How well do first-principles methods describe Ba6Sn7S20 (C2/c)?

Volume. Calculations give 27.38 Å³/atom with r2SCAN+rVV10. In the lab it is 27.28 Å³/atom (293 K, diffraction).